Formula, Space group, System, Method, Result, experimental value
AgPt₃Cu₂Al₁₀, Amm2, -, r2SCAN, mean distance from Pt to its 12 nearest neighbours 2.764 Å, -
Ca₃La₆BC₂Sn₃, C2/m, -, r2SCAN, density 5.335 g/cm³; mean distance to the nearest neighbour 2.777 Å; lattice constant a 12.63 Å; lattice constant b 7.381 Å; lattice constant c 8.980 Å; β of the conventional cell 90.88 °, -
Ti₃TaMo₈, Immm, "W_Mo (next to 4 Mo, 1 Ta and 3 Ti), 1-in-24 replacement", r2SCAN+rVV10, substitution energy 0.15 eV, -
Hf3Rh2Al3, P-62m, "neutral Hf-on-Rh antisite, 24-atom cell", HISS, density of states within about 0.4 eV of the Fermi level 0.411 states/eV per atom, -
SrZn₂, P6/mmm, "Ag_Zn, 1-in-24 replacement", PBEsol, substitution energy -0.11 eV, -
tellurantimony (Sb₂Te₃), -, "B_Sb, 1-in-14 replacement", LDA, theoretical widest gap near the Fermi level 0.454 eV; theoretical gap between filled and empty levels 0.454 eV, "undoped Sb2Te3 (rhombohedral tetradymite-type, R-3m): band gap = 0.24 eV (300 K, tunnelling spectroscopy)"
(112̄0) MgAcReO₆ surface, P312, thickness t = 5.2 Å, HSEsol, theoretical band gap 2.81 eV, -
Zr2AlN, R-3m, "(11-20) surface, 8.0 Å film", optPBE-vdW, work function 3.50 eV, -